{"formula": "C7H4AgNO2S2", "sg": "P2_1/c", "xc": "r2SCAN+rVV10", "c-axis hole mass mh,c [m₀]": 1.5, "mh* (∥ b) [m₀]": 5.1}
{"formula": "CoSc2P", "sg": "P2_1/m", "xc": "DFT-r2SCAN", "average Bader charge of Sc [e]": 1.51, "average Bader charge of Co [e]": -1.34, "average Bader charge of P [e]": -1.68}
{"formula": "InZnY6", "sg": "I4/mmm", "xc": "DFT-r2SCAN", "total magnetic moment per atom [μ_B/atom]": 0.00}
{"formula": "AuRhLa", "sg": "P2_1/c", "xc": "DFT-r2SCAN", "CIELAB lightness L*": 77, "a* value": 0.00, "CIELAB b* (+ yellow, − blue)": 3, "chroma in the CIE L*a*b* colour space": 3}
{"formula": "NpAcRb2Se4", "sg": "P2/m", "xc": "r2SCAN+rVV10 shifted to the HSE06 gap", "theoretical blueshift of the absorption onset from the bandgap [eV]": 0.08, "threshold energy for direct absorption of 10 per micrometer [eV]": 2.81, "optical absorption coefficient for vertical transitions at a wavelength of 589 nm [per μm]": 1.5, "theoretical maximum power conversion efficiency of a 0.5 μm thick solar cell from direct absorption [%]": 20.1}
{"formula": "Zn4Co2La3", "sg": "C2/m", "xc": "DFT-r2SCAN", "cell volume per atom [Å3/atom]": 21.9}
{"formula": "IrRh2MnO8", "sg": "Cmmm", "xc": "r2SCAN+U", "single-crystal elastic constant C44 [GPa]": 110, "single-crystal elastic constant C55 [GPa]": 138, "single-crystal elastic constant C66 [GPa]": 27.4}
{"formula": "AlGaRh4Fe2", "sg": "P4/mmm", "xc": "DFT-r2SCAN", "absorption cross section per unit volume of a small sphere in water from 400 to 700 nm [μm²/μm³]": 9.5, "absorption cross section per unit volume of a small sphere in water from 700 to 1350 nm [μm²/μm³]": 4.3}
{"formula": "Al2Si2O9H4", "sg": "Cc", "xc": "r2SCAN+rVV10", "rate of change of the band gap with pressure [meV/GPa]": 50.5, "theoretical band-gap deformation potential dE_g/d ln V [eV]": -2.71, "theoretical direct-gap volume deformation potential aV [eV]": -2.05, "bulk modulus B [GPa]": 53.6, "experiment": "Al2Si2O9H4 (P1): bulk modulus = 66.39 GPa (powder, synchrotron X-ray diffraction in a diamond anvil cell to 3 GPa)"}
{"formula": "Co2DySi2", "sg": "I4/mmm", "xc": "DFT-r2SCAN", "average Bader volume of Dy [Å3]": 15.1, "average Bader volume of Co [Å3]": 13.6, "average Bader volume of Si [Å3]": 14.8}
{"formula": "Ca2ZnB2O6", "sg": "C2/m", "xc": "r2SCAN shifted to the HSE06 gap", "refractive index (589 nm, 6° from c)": 1.74, "refractive index along the b axis at 589 nm": 1.78, "refractive index nearly perpendicular to (100) at a wavelength of 589 nm": 1.80}
{"formula": "AlTa", "sg": "Cmmm", "xc": "DFT-r2SCAN", "remark": "metallic, and in good metals electrons carry most of the heat", "electronic thermal conductivity from the Wiedemann–Franz law at 300 K [W/m·K]": 78, "bulk/shear modulus ratio": 2.48, "speed of sound (longitudinal) [km s⁻¹]": 4.96, "vt [km s⁻¹]": 2.54, "mean acoustic wave velocity [km s⁻¹]": 2.85, "Debye temp. [K]": 332, "κ_min [W/m·K]": 0.86}